DFT results

NbNiSn [P63/mmc] | SOGGA11 | mean density of states in a window of roughly ±0.4 eV centred on E_F: 0.984 states/eV per atom
L10 NiPt [P4/mmm] | MS-B86bl (remark: doubtful: the cells may be in different spin or electronic states, so their differences needn't come from the stated change) | mean density of states in a window of roughly ±0.4 eV centred on E_F: 1.059 states/eV per atom | spin polarization near E_F: -40.40 % | largest local magnetic moment (spin contribution): 0.870 Bohr magnetons [measured: Ni0.5Pt0.5 (alloy, Fm-3m): ordered moment 0.28 μB (for Ni, magnetic diffuse neutron scattering)]
tetragonal Ti2WIn [No. 123] | GGA-PBEsol | mean density of states in a window of roughly ±0.4 eV centred on E_F: 0.648 states/eV per atom
LaIrPdAs2 [P4/nmm], Zr substituting for La, 1 in 8 | optB88-vdW | mean density of states in a window of roughly ±0.4 eV centred on E_F: 0.437 states/eV per atom
monoclinic Ag2AlTe3 [No. 9] | r²SCAN | mean density of states in a window of roughly ±0.4 eV centred on E_F: 0.489 states/eV per atom
tetragonal Co2NiCuAl4 [No. 99], Pd atom occupying a Ni lattice site, 1 out of 4 | GGA-PBEsol | mean density of states in a window of roughly ±0.4 eV centred on E_F: 0.395 states/eV per atom | spin polarization near E_F: 0.15 % | total spin moment m_s of the cell: 0.251 Bohr magnetons | largest local magnetic moment (spin contribution): 0.301 Bohr magnetons
tetragonal MgTi2FeIr2Ga2 [No. 115], neutral Fe antisite on the Mg site, 32-atom host supercell | GGA-PBEsol | mean density of states in a window of roughly ±0.4 eV centred on E_F: 0.451 states/eV per atom | spin polarization near E_F: 14.72 % | total spin moment m_s of the cell: 0.557 Bohr magnetons | largest local magnetic moment (spin contribution): 0.245 Bohr magnetons
tetragonal Ti3Ir2Pd [No. 123], neutral vacancy on the Ir sublattice, 24-atom host supercell | HSE | mean density of states in a window of roughly ±0.4 eV centred on E_F: 0.656 states/eV per atom
orthorhombic HfCu3 [No. 59] | GGA-PBEsol | mean density of states in a window of roughly ±0.4 eV centred on E_F: 0.459 states/eV per atom
monoclinic Sn7Ge3Si4 [No. 8] | HSE | mean density of states in a window of roughly ±0.4 eV centred on E_F: 0.097 states/eV per atom
hexagonal TiNb3S6 [No. 182], Pb atom occupying a Ti lattice site, 1 out of 4 | r²SCAN | mean density of states in a window of roughly ±0.4 eV centred on E_F: 0.284 states/eV per atom | spin polarization near E_F: 64.65 % | total spin moment m_s of the cell: 2.443 Bohr magnetons | largest local magnetic moment (spin contribution): 0.913 Bohr magnetons
tetragonal CaPtCuGa2 [No. 119], neutral Ga antisite on the Cu site, 25-atom host supercell | r²SCAN | mean density of states in a window of roughly ±0.4 eV centred on E_F: 0.427 states/eV per atom
HfTa2TiO8 [Cm], P substituting for O (site 4 of 8), 1 in 24 | r²SCAN+SOC | mean density of states in a window of roughly ±0.4 eV centred on E_F: 0.245 states/eV per atom
Ga2AlN2P [P63mc], Sb substituting for P, 1 in 6 | HSE | mean density of states in a window of roughly ±0.4 eV centred on E_F: 0.043 states/eV per atom
monoclinic BaYMnS4 [No. 11] | TM | mean density of states in a window of roughly ±0.4 eV centred on E_F: 0.237 states/eV per atom | spin polarization near E_F: 98.48 % | largest local magnetic moment (spin contribution): 3.337 Bohr magnetons
cubic Ti6AlSnC2 [No. 225] | SCAN | mean density of states in a window of roughly ±0.4 eV centred on E_F: 0.854 states/eV per atom
tetragonal FeIr3AgRh11 [No. 123] | GGA-PBEsol | mean density of states in a window of roughly ±0.4 eV centred on E_F: 1.214 states/eV per atom | spin polarization near E_F: -1.70 % | largest local magnetic moment (spin contribution): 3.082 Bohr magnetons
V3W [P4/mmm], Mo substituting for W, 1 in 8 | GGA-PBEsol | mean density of states in a window of roughly ±0.4 eV centred on E_F: 1.313 states/eV per atom
D019 WCo3 [No. 194], Re atom occupying a W lattice site, 1 out of 6 | r²SCAN | mean density of states in a window of roughly ±0.4 eV centred on E_F: 0.626 states/eV per atom | spin polarization near E_F: 3.70 % | total spin moment m_s of the cell: 11.48 Bohr magnetons | largest local magnetic moment (spin contribution): 0.815 Bohr magnetons
tetragonal Au3Ag2 [No. 139] | HSE | mean density of states in a window of roughly ±0.4 eV centred on E_F: 0.212 states/eV per atom
Ru4Pt [P63/mmc], Au substituting for Pt, 16.7% Au | vdW-DF | mean density of states in a window of roughly ±0.4 eV centred on E_F: 0.967 states/eV per atom
Nb2W2S5Se3 [Pm], Sb substituting for Se (site 1 of 3), 1 in 6 | r²SCAN+D3(BJ)-ATM | mean density of states in a window of roughly ±0.4 eV centred on E_F: 0.467 states/eV per atom
rhombohedral Ti8CN4 [No. 166] | rMS-RPBEl | mean density of states in a window of roughly ±0.4 eV centred on E_F: 0.523 states/eV per atom
orthorhombic Pd3Bi [No. 51], P atom occupying a Bi lattice site (site 2 of 2), 1 out of 8 | HSE | mean density of states in a window of roughly ±0.4 eV centred on E_F: 0.353 states/eV per atom
tetragonal Ba2SrAu [No. 123], neutral interstitial Au, 32-atom host supercell | HSE | mean density of states in a window of roughly ±0.4 eV centred on E_F: 0.814 states/eV per atom
rhombohedral NiCu [No. 166] | r²SCAN | mean density of states in a window of roughly ±0.4 eV centred on E_F: 0.805 states/eV per atom | spin polarization near E_F: -53.85 % | largest local magnetic moment (spin contribution): 0.694 Bohr magnetons
Pt2NiAl3 [R3m] | HLE17 | mean density of states in a window of roughly ±0.4 eV centred on E_F: 0.449 states/eV per atom
MoPt2-type WPt2, Na atom occupying a W lattice site, 1 out of 9 | GGA-PBEsol | mean density of states in a window of roughly ±0.4 eV centred on E_F: 0.537 states/eV per atom
monoclinic Sc5CCl8 [No. 12] | mBEEF | mean density of states in a window of roughly ±0.4 eV centred on E_F: 0.332 states/eV per atom
trigonal Sc9In3N2 [No. 164], Pb atom occupying an In lattice site (site 2 of 2), 1 out of 6 | r²SCAN | mean density of states in a window of roughly ±0.4 eV centred on E_F: 0.822 states/eV per atom
orthorhombic La2Ru5Si4 [No. 69] | r²SCAN+SOC | mean density of states in a window of roughly ±0.4 eV centred on E_F: 0.317 states/eV per atom
orthorhombic WMoC2 [No. 44], Se atom occupying a C lattice site (next to 4 Mo and 2 W), 1 out of 16 | r²SCAN+SOC | mean density of states in a window of roughly ±0.4 eV centred on E_F: 0.172 states/eV per atom